Compound & Space group & System & measured & Theory & Result \\
\hline
ZnNi2O4 & I41/amd & - & - & r2SCAN+U & calculated E$_{g}$ (direct) 0.46 eV \\
Al4Nb3O13F & P3 & - & - & r2SCAN & magnetic moment 0.00 μB per atom \\
cubic InBi & F-43m & pair: Bi In & - & a learned potential & ML-potential energy change for the most favourable interchange of two atoms (ML-relaxed cells, not DFT-relaxed) 1.00 eV; E(lowest other ordering) − E(crystal) from an ML potential (ML-relaxed cells without DFT relaxation, smallest cells only unless clearly negative in another) 72 meV per atom \\
cubic Mn$_{22}$IrB$_{6}$ & Fm-3m & - & - & r2SCAN & G 101 GPa; Young's modulus (Y) 239 GPa \\
tetragonal LaFe$_{4}$Al$_{8}$ & I4/mmm & double counting: fixed, kelvin: 600 & - & PBEsol+DMFT at 600 K with a fixed double counting & spectral weight on magnetic ions normalised to the total at the poorer edge of the DMFT energy gap, assigned 0 if there is no gap or a broad band sets it 0.00 % \\
wurtzite AlN & - & - & volume = 10.43 Å³/atom (diffraction) & r2SCAN & cell volume per atom 10.4 Å3/atom \\
Au2Si3Bi & Pmma & - & - & r2SCAN & magnetic moment 0.00 μB per atom \\
ZnBe2Te3 & Cc & - & - & r2SCAN+rVV10 & magnetic moment 0.00 μB per atom \\
BiMoS3 & P1 & - & - & r2SCAN+rVV10 & cell volume per atom 22.7 Å3/atom \\
CsCl-type HfN & Pm-3m & - & HfN (Fm-3m): volume = 11.53 Å³/atom (diffraction) & r2SCAN & cell volume per atom 11.0 Å3/atom \\
Cu2Sb-type MnAlGe & P4/nmm & - & ordered moment = 1.4 μB (powder, for Mn, neutron diffraction), saturation magnetisation = 0.36 T & r2SCAN & maximum local moment m$_{max}$ 2.59 μB; μ_0M_s 0.62 T; magnitude of the spin polarization at the Fermi level 45 %; energy change from FM to the most stable non-FM ordering 18 meV per magnetic atom \\
Sr2Zr2N2S3 & C2/m & - & - & HSE06 & calculated electronic band gap 2.79 eV \\
Na2CdTe2 & Ibam & - & - & r2SCAN+rVV10 & D$_{calc}$ 4.48 g/cm^3; energy relative to competing phases 28 meV per atom; cohesion energy 2.58 eV/atom \\
orthorhombic CaMgCo$_{2}$Cu$_{2}$ & Imm2 & - & - & r2SCAN & magnetic moment 0.00 μB per atom \\
Cu7O3 & C2/m & - & - & r2SCAN & magnetic moment 0.00 μB per atom \\
triclinic Cs$_{40}$Na$_{10}$CrAg$_{9}$Bi$_{20}$ & P-1 & - & - & r2SCAN & D$_{calc}$ 4.74 g/cm^3; energy relative to competing phases 11 meV per atom; cohesion energy 1.87 eV/atom \\